DFT results

Hf2ZrSnO8 (C2/m) by MACE-MPA-0 (machine-learned potential) (remark: without LO-TO splitting) => highest-frequency Γ mode without LO–TO splitting 642 1/cm
InGaO3 (Cm), -0.75% uniaxial strain along [010] by PET-OMat-S (machine-learned potential) => atomic volume 12.7 Å3/atom; vs observed: unstrained InGaO3 (P63/mmc): volume = 11.42 Å³/atom (diffraction)
SrFeCO₂ (P4/mmm, tetragonal) by SevenNet-l3i5 (machine-learned potential) => second-order elastic constant C44 57.78 GPa
MgHfHg₆ (P-6m2, hexagonal), uniaxial strain ε = -2.25% along [0001] by PW91 => DOS near EF (about ±0.2 eV) 0.417 states/eV per atom, E(ε) − E(0) 2.345 meV/atom, longitudinal stress in uniaxial tension (+) or compression (−) -1.871 GPa
ScYAl₂N₄ (Pm, monoclinic) by MACE-MPA-0 (machine-learned potential) => atomic volume 13.1 Å3/atom
Ga₂PAs (P3m1, trigonal), +3% shear, axes [11-20] and [1-100] by PET-OMat-S+D3(BJ) (machine-learned potential) => frequency of the lowest Γ-point optical mode (negative values denote imaginary frequencies) 56.65 1/cm
eta2-AlCu (C2/m) by DFT (PBEsol) (remark: doubtful: it includes the strain energy of another functional's geometry) => formation energy from the elements -0.23 eV atom⁻¹; vs observed: formation enthalpy = -39.9 kJ/mol (η2)
Li6CoCl8 (Fm-3m) by DFT (PBE) => formation energy from the elements -1.58 eV atom⁻¹
Li2AgSb (F-43m) by DFT (PBE) => atomic volume 18.4 Å3/atom; vs observed: volume = 17.83 Å³/atom (diffraction)
InGaPAs (R3m, rhombohedral), -2.4% (0001) biaxial strain by DFT-LDA (remark: without LO-TO splitting) => highest-frequency Γ mode without LO–TO splitting 330 1/cm
V₆SnGe (Pm-3, cubic) by SevenNet-0 (machine-learned potential) => bulk modulus B 163 GPa
CdHgZn₂S₄ (Cm, monoclinic), -3.6% (010) biaxial strain by r2SCAN meta-GGA => maximum distance from Hg to its first-shell neighbors 2.525 Å, strain perpendicular to the (010) plane 4.320 %
NbMo (Cmmm, orthorhombic) by r2SCAN meta-GGA => calculated density 9.398 g/cc, mean nearest-neighbour (NN) spacing 2.770 Å, a 3.224 Å, lattice parameter b 4.595 Å, lattice parameter c 4.505 Å, min. NN distance for Mo 2.770 Å
La₂LuAlO₆ (C2/m, monoclinic), uniaxial strain ε = -2.4% along [010] by r2SCAN meta-GGA => harmonic mean of the directional hole effective masses 1.293 m₀, E(ε) − E(0) 5.609 meV/atom, longitudinal stress in uniaxial tension (+) or compression (−) -5.703 GPa
PdNi3 (Cmmm) by r2SCAN meta-GGA => net magnetization 0.64 μ_B/atom; vs observed: Ni0.75Pd0.25 (alloy, Fm-3m): saturation moment per atom = 0.59 μB
TaVO5 (Pmm2), +3% shear strain between [010] and [001] by r2SCAN meta-GGA => mean nearest-neighbour (NN) spacing 1.798 Å, shortest O–neighbor distance in the first coordination shell 1.600 Å, maximum distance from O to its first-shell neighbors 2.048 Å